First-principles data

According to HSE06+D3, Sb₂Se₃ [C2/m, #12] has a volume per atom of 25.8 Å3/atom. When Sb2Se3 (Pnma) is measured, the volume is 27.09 Å³/atom (diffraction).
According to r²SCAN, the H interstitial in NbMo₃B₅ [Cmcm, #63] has a volume occupied by a single inserted H atom of 2.7 Å3.
According to r²SCAN, Bi6O8Te [R-3] has a compression modulus of 18 GPa.
At the HSE level, Cu₄Hf₃S₈ [P4₃32, #212] shows a computed bandgap energy of 0.55 eV.
According to r2SCAN+rVV10, the (101) facet of ordered In₀.₈Ga₀.₂As [I4̄m2, #119] has an E_surf of 0.80 J m⁻².
According to r²SCAN, the (310) facet of Sn₂O [Ibam, #72] has an E_surf of 0.32 J m⁻².
According to r²SCAN, TiTa₂ZnC₂ [P6₃/mmc, #194] has a D_calc of 10.65 g/cm³, a signed distance to the hull of all other phases (positive above) of 67 meV atom⁻¹, a cohesion energy of 6.86 eV/atom and a DOS at EF of 0.39 per eV per atom.
According to r²SCAN, the (12-32) surface of Ti2CoAl3 [R-3m] has a WF of 4.12 eV.
According to r2SCAN+rVV10, the (016) surface of Cd6ZnSb2Te4 [C2] (remark: may be polar) has an E_surf of 0.45 J m⁻².
According to r²SCAN, Th₃W₄N₁₂ [Amm2, #38] has a net magnetic moment μ of 0.00 μB per atom.
At the HSE level, SrMgSbCl [P4/nmm, #129] shows a hole Fermi surface complexity factor (HSE06) of 1.7, a HSE06 hole effective mass along the lightest direction of 0.55 m_e, a maximum effective mass of holes over all directions with the HSE06 hybrid functional of 6.09 m_e, a minimum vertical separation between the two highest valence bands near the VBM (HSE06) of 0.10 eV, an assured valence-band Fermi surface complexity factor Nv*K* from HSE06 of 1.7 and an assured m*_DOS,h (HSE06) of 1.12 m_e.
According to r²SCAN, ZnBe₃Te₄ [I4̄2m, #121] has an optical dielectric constant calculated with r2SCAN of 7.15.